DFT results

| formula | symmetry | system | functional | remark | volume per atom [A^3/atom] | experiment |
|---|---|---|---|---|---|---|
| AuSbSn | No. 129 | - | PET-OMAD-S (machine-learned potential) | doubtful: it relaxed to a cell whose proportions differ from the given one's by over 8% | 23.8 | - |
| BeCu2Br4 | I-42m | - | GFN1-xTB (tight binding) | - | 25.4 | - |
| Be$_2$HgSSe$_2$ | No. 156 | - | DFT (PBEsol) | - | 19.3 | - |
| CN | No. 58 | -0.5% [010] uniaxial strain | HSE06 hybrid DFT | - | 6.0 | - |
| Sn$_2$HfSe$_6$ | No. 164 | - | vdW-DF3-opt2 | - | 25.8 | - |
| PbInAu$_4$Ti$_6$ | No. 139 | - | MACE-MPA-0 (machine-learned potential) | - | 18.2 | - |
| GaN | P42/mnm | - | GFN1-xTB (tight binding) | - | 13.6 | GaN (P63mc): volume 11.52 Å³/atom (diffraction) |
| PtPd$_2$V | No. 123 | - | revTPSS | - | 14.3 | - |